Simulation summary

Zr$_2$Nb$_2$CN (#156) by DFT-r2SCAN => volume 15.2 Å³ per atom
LaRuGe$_2$ (#166) by PET-OMat-S (machine-learned potential) => volume 20.6 Å³ per atom
Ta$_3$Ag$_2$ (#69) by PET-OMat-S (machine-learned potential) => volume 17.9 Å³ per atom
AlPdNiIn (F-43m) by DFT-r2SCAN => volume 14.8 Å³ per atom
WTaAl$_2$ (#65) by PET-OMAD-S (machine-learned potential) => volume 15.7 Å³ per atom
CuAlGaO$_4$ (#74) by SOGGA => volume 9.8 Å³ per atom
Hf$_4$GaSi (#97) by DFT-HSE06 => volume 19.3 Å³ per atom
ZrIrPtNi (#47) by DFT-HSE06 (remark: doubtful: the cells may be in different spin or electronic states, so their differences needn't come from the stated change) => volume 15.1 Å³ per atom
CuB2O4 (C2/c) by MS-B86bl (remark: not the ground state) => volume 8.4 Å³ per atom [experiment: CuB2O4 (I-42d): volume 8.82 Å³/atom (diffraction)]
ordered PbS$_{0.5}$Se$_{0.5}$ (#166) by DFT-r2SCAN => volume 28.0 Å³ per atom
Nb6IrRh (Pm-3) by DFT (LDA) => volume 16.4 Å³ per atom
TiPtSi (P-62m) by MS1 => volume 14.7 Å³ per atom
Sr2ZnTe2F2 (P-4m2) by DFT (LDA) => volume 22.2 Å³ per atom
PbZrO3 (P21/m) by MACE-MPA-0 (machine-learned potential) => volume 14.5 Å³ per atom [experiment: PbZrO3 (Pbam): volume 14.25 Å³/atom (300 K, diffraction)]
HfZrGe2O8 (I-4m2) by r2SCAN+D3(BJ)-ATM => volume 11.6 Å³ per atom
Ir7In (Fm-3m) by DFT-PBEsol => volume 14.6 Å³ per atom
Ag$_2$Zn$_2$TeO$_6$ (#12) by MACE-MPA-0+D3(BJ) (machine-learned potential) => volume 14.2 Å³ per atom
titanium tritelluride (#11) by HSE06+D3(BJ) => volume 24.7 Å³ per atom
V5Mo (P4/mmm) by DFT-HSE06 => volume 13.4 Å³ per atom
Nb4S3Se5 (P3m1), -1.2% uniaxial strain along [1-100] by r2SCAN+D3(BJ) => volume 21.1 Å³ per atom
Ti$_2$Mo$_2$C$_3$N (#65) by DFT-HSE06 => volume 10.0 Å³ per atom
RbKSb2S4 (C2) by SG4 => volume 31.0 Å³ per atom
ScGa$_2$Al$_2$N$_5$ (#160) by DFT-HSE06 => volume 11.6 Å³ per atom
PtAu (#166) by HISS => volume 16.2 Å³ per atom